DFT results

We ran PBEsol on a neutral O vacancy (next to 2 Hf) in ZrHfO4 (P-4m2) (under +1% of biaxial strain in the (001) plane, 24-atom cell) and found that its greatest distance moved by any host atom is 0.076 Å.
We ran RPBE on the (11-20) AuCuSn2 surface (P-3m1) (4.2 Å thick film) (remark: doubtful: it includes the strain energy of another functional's geometry) and found that its surface energy is 0.7 J m-2.
When the (11-20) Ni2PAs surface (P-6m2) (3.5 Å thick film) is calculated with PBE, the vacuum work function is 4.8 eV.
When PdNi2 (P-3m1) is calculated with MEAM (force field) (remark: without LO-TO splitting), the highest-frequency Γ mode without LO–TO splitting is 254 cm^-1.
We ran LDA on the (0 0 1) face of bridgmanite (MgSiO3) (Pnma) (9.5 Å thick film) and found that its average nearest-neighbor distance ⟨dNN⟩ is 1.804 Å, its film thickness (nucleus to nucleus) is 8.826 Å and its shortest interatomic distance d_min is 1.656 Å.
We ran rev-vdW-DF2 on a neutral boron vacancy (V_B) (site 1 of 2) in BN (P-6m2) (simulation box of 36 atoms) (remark: doubtful: the moment doesn't fit the electron count, so bands are partly filled on this k-mesh) and found that its total magnetization of the cell is 1.73 Bohr magnetons and its largest local spin magnetic moment μ_spin is 0.335 Bohr magnetons.
When CsAg2I3 (Cmcm) is calculated with PBEsol, the lattice constant a is 11.33 Å, the b-axis length is 13.97 Å, the c-axis length is 5.853 Å, the D_calc is 5.231 g/cm³, the average nearest-neighbor distance ⟨dNN⟩ is 2.978 Å and the mean interatomic distance between cesium and its 8 nearest neighbouring atoms is 3.902 Å.
When the (11-20) FePd surface (R-3m) (8.0 Å thick film) is calculated with PBEsol, the surface energy is 2.0 J m-2.
We ran HSE06@PBE on the (11-20) CuPt-ordered GaAlAs2 surface (8.1 Å thick film) and found that its EA is 3.8 eV.
When antimony at the tin position (Sb_Sn) in SnSi3 (P-4m2) (substituted fraction x = 1/8) is calculated with LDA, the computed HOMO-LUMO energy gap ΔEHL is 0.000 eV.
When Sc2AlGaO6 (Cm) is calculated with SCAN (remark: doubtful), the harmonic average of the effective mass of holes over crystal directions is 2.761 m₀.
We ran MACE-MPA-0+D3(BJ) (machine-learned potential) on CdBiO2Cl (P21/m) and found that its formation enthalpy is -1.4 eV/atom.
We ran r2SCAN on a neutral hafnium vacancy (V_Hf) (next to 5 S and 1 Se) in a sheet of Hf2S3Se (simulation box of 36 atoms) (remark: doubtful) and found that its EA is 4.9 eV.
When a sheet of WMoTeSe3 is calculated with r2SCAN, the enthalpy of mixing from the two-dimensional end members WMoTe4 and WMoSe4 of the same structure type is -22.20 meV/atom.
We ran PW91 on a film, in (110) orientation, of RuNi (thickness ≈ 9 Å, indexed as {100} in the underlying cubic cell, Fe substituted for the outermost Ru) and found that its net spin moment is 0.8 μB per atom.
When the (11-20) GaAlN2 surface (P3m1) (9.4 Å thick film) is calculated with PBE, the ionization potential (IP) is 5.8 eV.
When phosphorus at the nitrogen position (P_N) (next to 1 Hf, 3 Nb and 2 Ta) in HfTaNb4N6 (Pm) (substituted fraction x = 1/12) is calculated with r2SCAN, the energy of substitution is 3.6 eV.
We ran PBE on TaIrCo2 (P4/mmm) and found that its lattice constant a is 3.764 Å and its c-axis length is 3.712 Å.
When Ga4Al2As3NP2 (C2) is calculated with PET-OMAD-S (machine-learned potential), the formation enthalpy is -0.4 eV/atom.
We ran PBEsol on Nb3Mo4 (C2/m) and found that its cell volume per atom is 16 Å³ per atom.
When the (0 0 1) rock-salt MgSe surface (16.3 Å thick film) is calculated with r2SCAN, the ionization potential (IP) is 5.5 eV.
We ran HSE06 on the (110) surface of NaLiCl2 (P4/mmm) (5.4 Å film) and found that its EA is 1.3 eV.
When the (010) surface of TiRuO4 (Cmmm) (6.6 Å film) is calculated with PBEsol, the DOS near EF (about ±0.2 eV) is 0.693 states/eV per atom, the spin polarization near EF is -4.24 % and the largest local spin magnetic moment μ_spin is 0.630 Bohr magnetons.
We ran LDA on a neutral O vacancy (3-fold site) in a sheet of MgH4ZnO4 (20-atom cell) (remark: doubtful) and found that its EA is 1.3 eV.
When the (11-20) GeSiC2 surface (R3m) (4.8 Å thick film) is calculated with PBE, the vacuum work function is 4.9 eV.
When lanthanum at the zirconium position (La_Zr) in HfZr2TiO8 (P-42m) (substituted fraction x = 1/4) is calculated with PBEsol (remark: doubtful), the energy of substitution is 2.6 eV.
When the (11-20) Sn2GeSi surface (P3m1) (film thickness: 6.4 Å, termination: H) is calculated with PBE, the ionization potential (IP) is 5.0 eV.
We ran PBE on a film, in (0001) orientation, of Co (thickness ~14 Å, Fe replacing the outermost Co atoms) and found that its vacuum work function is 4.9 eV.
When the (100) surface of GeSiO4 (Pmn21) (7.0 Å film) is calculated with HSE06@PBE, the computed minimum vertical band gap is 2.831 eV.
We ran PBE on Ti2PdZn (P4mm) (remark: without LO-TO splitting) and found that its highest-frequency Γ mode without LO–TO splitting is 287 cm^-1.
When the (1 0 1) SrCo2As2 surface (I4/mmm) (11.1 Å thick film) is calculated with optB88-vdW, the DOS near EF (about ±0.2 eV) is 0.791 states/eV per atom.
When TaCl4 (C2/m) is calculated with PBE+D3(BJ), the D_calc is 4.435 g/cm³, the average nearest-neighbor distance ⟨dNN⟩ is 2.378 Å, the lattice constant a is 11.73 Å, the b-axis length is 6.762 Å, the c-axis length is 8.167 Å and the ∠(a, c) of the conventional cell is 131.7 degrees. In experiments on TaCl4 (C2/m), the density is 4.35 g/cm³ (monoclinic) and a = 11.898, b = 6.775, c = 8.145 Å (diffraction cell quoted from ICSD 402406, on the paper's own axes).